Simulation summary

When NiCuSb2 (P-3m1) is measured, the volume is 18.26 Å³/atom (diffraction). rev-vdW-DF2 gives NiCuSb2 in P-3m1, trigonal a volume per atom of 19.2 Å3/atom.
r2SCAN+rVV10 gives WTlOIBr3 in Cm, monoclinic a calculated energy gap of 0.00 eV.
MS2 predicts that Ni2CuSn in I4/mmm, tetragonal (remark: doubtful: it includes the strain energy of another functional's geometry) has a formation energy of -0.18 eV atom⁻¹.
HISS predicts that Cu2CdHfSe2Te2 in Fmm2, orthorhombic (-0.5% (001) biaxial strain) has a calculated Eg (direct) of 2.052 eV.
HSE gives BaGa2O4 in Ama2, orthorhombic a directional harmonic mean hole mass ⟨1/mh*⟩⁻¹ of 1.391 mₑ, a Voigt–Reuss–Hill shear modulus of 32.43 GPa, a polycrystalline Young's modulus (Hill) of 85.73 GPa, a highest phonon frequency at q = 0 for the cell used in the calculation of 805.5 cm⁻¹, a ν_VRH of 0.322 and a longitudinal wave velocity of the polycrystalline aggregate of 4.924 km s⁻¹.
HSE predicts that Au10InSn in C2/m, monoclinic has a density of electronic states g(E) within roughly 0.4 eV on either side of the Fermi level of 0.243 states/eV per atom.
r²SCAN predicts that LiSr2AgO4 in P4/mmm, tetragonal (+3% [001] uniaxial strain, lateral dimensions fixed) has a calculated Eg (direct) of 1.114 eV.
HSE predicts that MgLaAgSi2 in F222 has a volume per atom of 20.4 Å3/atom.
PET-OMAD-S (machine-learned potential) predicts that ZrIr2In in I4/mmm, tetragonal has an incompressibility of 202 GPa.
HSE gives Sn2GeSi in C2/m a volume per atom of 27.6 Å3/atom.
r²SCAN gives Zn3HgS4 in P-43m a volume per atom of 21.0 Å3/atom.
HISS gives NbSe in P63/mmc, hexagonal (with the lattice vectors of NbS) a density of electronic states g(E) within roughly 0.2 eV on either side of the Fermi level of 0.469 states/eV per atom and a mean Fermi speed of 7.007 10⁵ m/s.
SOGGA predicts that La3Zn2 in I4/mmm, tetragonal has a density of electronic states g(E) within roughly 0.4 eV on either side of the Fermi level of 0.981 states/eV per atom.
optB88-vdW predicts that TiZrPtSe6 in P312 has a volume per atom of 24.3 Å3/atom.
DFT-LDA predicts that Hg2Cd2Se3Te in P-4m2 has a volume per atom of 29.1 Å3/atom.
DFT-LDA predicts that MgIn2SiO6 in R-3, rhombohedral has a directional harmonic mean hole mass ⟨1/mh*⟩⁻¹ of 2.003 mₑ, a Voigt–Reuss–Hill shear modulus of 97.96 GPa, a polycrystalline Young's modulus (Hill) of 245.3 GPa, a c11 of 345.7 GPa, a c12 of 132.1 GPa and a c13 of 65.39 GPa.